Task: estimate the HSE06 result for orthorhombic PbHfO4 in Cmmm (with the lattice vectors of HfSnO4).
Answer: mean NN distance 2.047 Å and average distance from the Pb site to its 6 nearest neighbors 2.104 Å

Task: estimate the mBEEF result for trigonal TaW3S2Se4Te2 in P3m1 (P3m1 ordering, 8% unlike pairs) (remark: doubtful: it includes the strain energy of another functional's geometry).
Answer: configurational energy relative to the ordered P3m1 structure containing 0% unlike pairs -3.102 meV/atom

Q: What does r²SCAN+D3(BJ)-ATM give for monoclinic H8NC3Cl in P2_1/c (+1.2% [010] uniaxial strain)?
A: The average volume per atom is 9.2 Å^3/atom.
When unstrained H8NC3Cl (P21/c) is measured, the volume is 9.42 Å³/atom (296 K, diffraction).

Task: estimate the HSE06+D3(BJ) result for Hf3Ti3S2Se10 in Cm.
Answer: calculated E_g^dir 0.572 eV

Q: What does mBJ give for monoclinic TaLuSe4 in P2/c (at 2 GPa)?
A: The calculated E_g^dir is 1.090 eV.

Task: estimate the r²SCAN result for tetragonal CSi7 in P-4m2 (-3% [110] uniaxial strain).
Answer: mean ε_trans 0.823 %

Q: What does HSE06 give for monoclinic W2Nb2CN2 in C2 (chemically ordered, C2) (remark: doubtful: it includes the strain energy of another functional's geometry)?
A: The formation energy per atom is -0.48 eV per atom.

Task: estimate the HSE12 result for orthorhombic InCaNO in Pca2_1.
Answer: calculated electronic band gap 2.34 eV

Q: What does GGA-PBEsol give for Sr3Fe3Si2NbO14 in P321 (spins parallel)?
A: The average volume per atom is 13.2 Å^3/atom.

Q: What does r²SCAN give for Ba2SrWSe6 in C2/m (remark: doubtful: the gap is so narrow that the bands may be inverted)?
A: The effective mass of electrons is 0.35 m₀.

Q: What does LDA give for a sheet of CoCl2?
A: The calculated electronic band gap is 0.00 eV.

Task: estimate the GGA-PBEsol result for tetragonal Co4WTi5 in P4/mmm.
Answer: C33 311.2 GPa, C44 59.31 GPa, Poisson's ratio (Hill) 0.370, polycrystalline P-wave velocity 5.708 km/s, aggregate shear-wave velocity V_S 2.591 km/s and Debye temperature (elastic) 367.6 K

Task: estimate the WC result for monoclinic ZrHf3C2 in Pm (-1% [010] uniaxial strain).
Answer: density of states N(E) averaged over approximately E_F ± 0.2 eV 0.522 states/eV per atom

Q: What does r²SCAN give for Rb2CsRhF6 in Fm-3m?
A: The average volume per atom is 20.8 Å^3/atom.

Task: estimate the r²SCAN result for rhombohedral Al6Si5 in R-3c.
Answer: Debye temperature (elastic) 569.2 K

Q: What does GGA-PBEsol give for orthorhombic PdCo3Fe4B4 in Amm2?
A: The largest Fe–ligand distance in the first coordination shell is 2.703 Å.